formula  symmetry  system  theory  cell volume per atom [Å³/atom]  experimental value
BaTiO3  Amm2  -  revTPSS  12.9  volume 12.85 Å³/atom (diffraction)
monoclinic TeAsBr  P21/m, No. 11  -  vdW-DF-cx  28.5  -
hexagonal LiBa2CuSb2  P-6m2, No. 187  -  HSE06  30.4  -
orthorhombic SrHfSe3  Amm2, No. 38  -  r²SCAN  28.4  -
RuAgCu2  P2/m  -  PBEsol  13.3  -
tetragonal TaMn2Ga  P4/mmm, No. 123  +1.2% (001) biaxial strain  LDA  12.8  -
Sc3Y4BN8  P3m1  -  PET-OMAD-S (machine-learned potential)  15.0  -
tetragonal PtRhNiAl3  P4mm, No. 99  under uniaxial strain of -2.4% in the [110] direction  r2SCAN+rVV10  13.0  -
monoclinic CoCuInSb  P2/m, No. 10  under uniaxial strain of -0.8% in the [010] direction  r²SCAN  17.5  -
tetragonal SrHfO3  I4/mcm  at 3 GPa  HSE06  13.3  -
hexagonal ordered Sr1.5Ca1.5As2N  P-62m, No. 189  -  PBEsol  24.0  -
orthorhombic Pt3ZnSb2  Cmcm, No. 63  -  HSE06  19.3  -
trigonal ordered Sn1.25Si0.75C  P3m1, No. 156  -  PET-OMat-S (machine-learned potential)  18.0  -
tetragonal Mg2La2Sb2P  I4/mmm, No. 139  -  r²SCAN  28.0  -
scheelite-type ScVO4  -  -  r²SCAN  10.5  ScVO4 (I41/amd): volume 11.72 Å³/atom (diffraction)
ZrIr8  I4/mmm  -  PBEsol  14.7  -